ZnAg2SiTe4 [I-4, tetragonal] was studied in r²SCAN, where its ρ_calc equals 5.69 g/cm3, its ΔE vs. competing phases equals -7 meV atom⁻¹ and its cohesive energy Ec equals 2.85 eV per atom.

Within r²SCAN, CdPd2Ca [I4/mmm, tetragonal] is found to have a B0 of 90 GPa.

Within G0W0 with spin-orbit coupling, 2H-MoSe2 is found to have a calculated VBM–CBM gap of 1.34 eV. Measurements on it find a band gap of 1.2 eV (single crystal, optical absorption).

Within r²SCAN, Y3O4F [Cc, monoclinic] is found to have an atomic volume of 14.5 Å3/atom.

AuSr2Te [R-3m, rhombohedral] was studied in r2SCAN+rVV10, where its ΔHf equals -1.26 eV per atom.

NiTl2GeO6 [P21/c, monoclinic] was studied in r2SCAN+U, where its energy of the next band above the CBM at the same k-point, relative to the CBM equals 2.40 eV, its minimum splitting between the top two valence bands near the VBM equals 0.00 eV, its lowest hole effective mass in any crystal direction equals 1.76 m0, its mh* along the heaviest direction equals 15.99 m0, its magnitude of the exchange splitting of the valence band edge equals 0.00 eV and its splitting between the top two valence bands at the VBM equals 0.04 eV.

Within GGA-PBEsol, C15 Cr2Zr is found to have a magnetic moment per atom of 0.00 μB per atom.

MgAl2SiAs4 [Cmcm] was studied in r²SCAN, where its magnetic moment per atom equals 0.00 μB per atom.

Within strained cells' levels (r2SCAN, without spin-orbit coupling), Be2AsN3 [Imm2, orthorhombic] (temperature: 300, bands: hse06, carriers: holes, doping: 19) is found to have a deformation potential constant for holes of 3.0 eV.

a (13-41)-oriented BiCu3La3As3 surface [R3c, rhombohedral] was studied in r²SCAN (remark: may be polar), where its surface energy σ equals 0.92 J m⁻².

Cd5Si2As6 [P212121, orthorhombic] was studied in r2SCAN+rVV10, where its calculated VBM–CBM gap equals 0.35 eV.

Within HSE, MoCuBa2O6 [Cmc21, orthorhombic] (temperature: 300) (remark: without scattering by spins) is found to have a BTE-calculated κ_latt in the direction of easiest heat flow at room temperature (DFT-HSE06) of 1.76 W m⁻¹ K⁻¹, an orientation-averaged phonon thermal conductivity at room temperature excluding phonon-isotope scattering (BTE with the HSE06 hybrid functional) of 1.62 W m⁻¹ K⁻¹, a κL along a at room temperature (HSE06, BTE) of 1.76 W m⁻¹ K⁻¹, a κL along b at room temperature (BTE, HSE06) of 1.43 W m⁻¹ K⁻¹ and a HSE06 lattice thermal conductivity κ_lat in the c direction at room temperature from the phonon Boltzmann equation of 1.66 W m⁻¹ K⁻¹.

Within r2SCAN+rVV10, a (100)-oriented Rb4O surface [I4/mmm, tetragonal] is found to have a surface energy σ of 0.13 J m⁻².

Mo2VKSe6 [P-62m, hexagonal] was studied in HSE, where its calculated Eg (direct) equals 1.42 eV.

a (010)-oriented W4ZrY7N16 surface [Pm, monoclinic] was studied in r²SCAN, where its surface energy σ equals 1.41 J m⁻².

Within r²SCAN, HfMgO3 [R3c, rhombohedral] is found to have a magnetic moment per atom of 0.00 μB per atom.